Within MS2, ordered W0.5Mo0.5Ru (P4/mmm) is found to have a density of electronic states g(E) within roughly 0.2 eV on either side of the Fermi level of 0.992 states/eV per atom and a mean magnitude of the group velocity on the Fermi surface of 5.368 10⁵ m/s.
Within PBEsol+SOC, ZrPo (P6_3/mmc) ([1-100] axis strained uniaxially by +1.5%) is found to have a density of electronic states g(E) within roughly 0.2 eV on either side of the Fermi level of 0.333 states/eV per atom, a strain energy of 1.425 meV/atom and an axial stress under uniaxial loading (tensile positive) of 1.237 GPa.
Within SevenNet-0 (machine-learned potential), Pb2MgSnS4 (Pmm2) is found to have a lowest optical phonon frequency at Γ (imaginary shown as negative) of -92.50 cm^-1.
Within DFT (PBEsol), Sr2Ir (I4/mcm) is found to have an average volume per atom of 29 A^3/atom.
ZrSn3S7Te (P3m1) ([1-100] axis strained uniaxially by -1.6%) was studied in rev-vdW-DF2, where its density of electronic states g(E) within roughly 0.4 eV on either side of the Fermi level equals 0.222 states/eV per atom, its strain energy equals 1.795 meV/atom and its axial stress under uniaxial loading (tensile positive) equals -1.510 GPa.
Ni6Al (R-3) was studied in PBEsol+DMFT, where its largest persistent d-electron local moment in the paramagnet equals 0.237 μ_B, its maximum short-time (τ = 0) d-shell moment equals 1.022 μ_B and its quasiparticle mass renormalization equals 2.003.
Within DFT (PBEsol), Sr4GaSi3 (Pmm2) ([001] axis strained uniaxially by +1%) is found to have an average volume per atom of 28 A^3/atom.
HfMoCN (P3m1) was studied in r2SCAN meta-GGA, where its density of electronic states g(E) within roughly 0.2 eV on either side of the Fermi level equals 0.357 states/eV per atom.
Ge5Si2 (R3m) (at p = 3 GPa) was studied in GFN1-xTB (tight binding), where its average volume per atom equals 23 A^3/atom.
Within HSE06 hybrid DFT, ordered Mg0.4Zn0.6S0.4Se0.6 (Imm2) (+2% (010) biaxial strain) is found to have a computed minimum direct energy gap of 2.737 eV, a hole eff. mass (directional harmonic avg.) of 0.480 m₀, a strain energy of 6.343 meV/atom and an average in-plane stress (tensile positive) of 2.184 GPa.
Within HSE06 hybrid DFT, B4N2PSb (Cm) (-1% (100) biaxial strain) is found to have a computed bandgap of 0.0 eV.
RuInO4 (P2_1/c) (ε_biax = +3% in the (001) plane, all other strains zero) was studied in DFT (PBEsol), where its density of electronic states g(E) within roughly 0.4 eV on either side of the Fermi level equals 0.611 states/eV per atom, its spin polarization around the Fermi energy equals -6.18 % and its maximum local spin moment equals 0.710 μ_B.
Within revTPSS, In2PbMo2O8 (R-3m) is found to have a hole eff. mass (directional harmonic avg.) of 1.727 m₀.
CoRh4 (I4/m) (on the lattice of IrRh4) was studied in SevenNet-0 (machine-learned potential), where its incompressibility equals 198 GPa.
MgCoIrSn (F-43m) (ε_biax = +3% in the (110) plane, all other strains zero) was studied in MACE-MPA-0 (machine-learned potential), where its strain energy equals 24.81 meV/atom and its average in-plane stress (tensile positive) equals 7.796 GPa.
Ti7In4 (R-3m) ([0001] axis strained uniaxially by -0.5%) was studied in DFT (PBEsol) (remark: doubtful), where its maximum local spin moment equals 0.000 μ_B.
Within MACE-MPA-0 (machine-learned potential), ordered SnS0.2Te0.8 (Imm2) is found to have an average volume per atom of 32 A^3/atom.
CsTlTcFCl5 (P4mm) was studied in DFT-LDA (remark: doubtful: it includes the strain energy of another functional's geometry), where its enthalpy of formation equals -1.6 eV/atom.
CrFe2Te4 (C2/m) was studied in MACE-MPA-0 (machine-learned potential), where its enthalpy of formation equals -0.1 eV/atom.
Within PET-OMAD-S (machine-learned potential), α-magnesium pyrovanadate ([010] axis strained uniaxially by -1%) is found to have an average volume per atom of 12 A^3/atom. When unstrained Mg2V2O7 (P21/c) is measured, the volume is 11.74 Å³/atom (diffraction).
TiCu3 (Pm-3m) was studied in HSE03, where its computed bandgap equals 0.0 eV.
Within r²SCAN+rVV10, Mo3VSe4Te4 (Pm) (-4.5% uniaxial strain along [010]) is found to have a unit-cell parameter a of 6.000 Å, a b-axis lattice constant of 3.278 Å, a c-axis lattice parameter of 13.90 Å, a calculated density of 7.081 g cm⁻³, an average distance from each atom to its closest neighbor of 2.565 Å and a minimum first-shell distance around Te of 2.689 Å.
SnC2N4 (Pn-3m) was studied in BLYP, where its average volume per atom equals 29 A^3/atom.
Within r²SCAN+rVV10, SnGeSe2 (Pm) (-1.5% uniaxial strain along [010]) is found to have a computed bandgap of 0.8 eV.
Within evGW0@r²SCAN, HfTi2S6 (P-31m) is found to have a computed minimum direct energy gap of 1.954 eV.
Within PET-OMat-S (machine-learned potential), cubic calcium metasilicate perovskite (Pm-3m) ([001] axis strained uniaxially by -1.5%) is found to have an average volume per atom of 9 A^3/atom. In experiments on unstrained CaSiO3 (P-1), the volume is 13.36 Å³/atom (diffraction).
Tl5HF4 (C2/m) (same cell size and shape as Cs5HF4) was studied in HSE06 hybrid DFT, where its computed bandgap equals 2.6 eV.
MgZrCo2 (Fm-3m) (+1.5% (110) biaxial strain) was studied in DFT (PBEsol), where its computed bandgap equals 0.0 eV.
Within WC, LuPt5 (P6/mmm) is found to have a computed bandgap of 0.0 eV.
NiAs-type VS (P63/mmc) (at 10 GPa) was studied in HSE06 hybrid DFT, where its density of electronic states g(E) within roughly 0.2 eV on either side of the Fermi level equals 0.529 states/eV per atom and its mean magnitude of the group velocity on the Fermi surface equals 5.450 10⁵ m/s.
Ag2CoSnS4 (I-42m) was studied in r2SCAN meta-GGA, where its net magnetic moment μ equals 0.4 μB per atom.
Within r2SCAN meta-GGA, BaCuZn2 (R3m) is found to have an average volume per atom of 24 A^3/atom.